| formula | space group | system | functional | remark | result | observed |
|---|---|---|---|---|---|---|
| YBiV2O8 | I-4m2, tetragonal | - | PBE+U | - | unit-cell edge length a 7.311 Å; c 6.429 Å | - |
| SrLaGaO4 | I4mm, tetragonal | - | vdW-DF-cx | - | CBM effective mass 0.74 mₑ | - |
| MoVP2 | Imm2 | - | PBE | - | density of states within about 0.2 eV of the Fermi energy 0.547 states/eV per atom; mean Fermi speed 3.551 10⁵ m/s | - |
| SnPbF8 | - | sheet | HSEsol | - | E_vac − E_VBM 12.10 eV | - |
| Al4O5 | Cmcm, orthorhombic | - | PBEsol | - | calculated energy gap 1.11 eV | - |
| MnNiP2S6 | C2, monoclinic | -1.2% biaxial strain in the (001) plane | LDA | - | average volume per atom 16.9 Å³ per atom | - |
| YFeS3 | Pm-3m | - | r2SCAN | doubtful: it includes the strain energy of another functional's geometry | formation enthalpy -0.92 eV per atom | - |
| Ta2Te | P4/nmm, tetragonal | - | rev-vdW-DF2 | - | average volume per atom 21.6 Å³ per atom | - |
| γ-TiCu | P4/nmm | - | r2SCAN | doubtful: it includes the strain energy of another functional's geometry | formation enthalpy -0.14 eV per atom | formation enthalpy -22.25 kJ/mol, or -0.1153 eV/atom (calorimetry) |
| Ruddlesden-Popper Sr2SnO4 | I4/mmm, tetragonal | +1% biaxial strain in the (001) plane | rigid-ion Morse (force field) | - | ΔE vs. the undeformed cell 2.072 meV per atom; mean biaxial stress (tension positive) 2.159 GPa | - |
| Ti2NbCN2 | P3m1, trigonal | - | PET-OMAD-S (machine-learned potential) | - | formation enthalpy -1.47 eV per atom | - |
| Ta3Nb3Sn2 | Pmm2 | -2% uniaxial strain along [100] | PET-OMat-S (machine-learned potential) | - | ΔE vs. the undeformed cell 3.791 meV per atom; uniaxial stress σ (positive in tension) -3.694 GPa | - |